Benchmark for infinite-layer LaNiO2

Lattice constant a. Experiment gives 3.958 Å (infinite-layer tetragonal, 300 K, powder XRD). Calculations give 3.963 Å with PBE, 3.843 Å with LDA, 4.003 Å with RPBE, 3.939 Å with revTPSS, 3.93 Å with vdW-DF3-opt2, 3.933 Å with optB86b-vdW, 3.97 Å with HSE06, 4.016 Å with LAK, 3.934 Å with PBE+D3, 3.974 Å with PBE0, 3.947 Å with r2SCAN, 3.914 Å with vdW-DF-cx, 3.984 Å with r2SCAN+U and 3.883 Å with PBEsol.

Lattice constant c. Measurements give 3.363 Å (infinite-layer tetragonal, 300 K, powder XRD). Calculations give 3.375 Å with r2SCAN, 3.345 Å with r2SCANh, 3.33 Å with HSE06, 3.329 Å with LDA, 3.344 Å with r2SCAN0, 3.279 Å with HSE06+D3, 3.343 Å with r2SCAN+rVV10, 3.385 Å with PBE, 3.354 Å with vdW-DF3-opt2, 3.348 Å with revTPSS, 3.371 Å with optB88-vdW, 3.33 Å with PBE0, 3.355 Å with PBEsol and 3.4 Å with rVV10.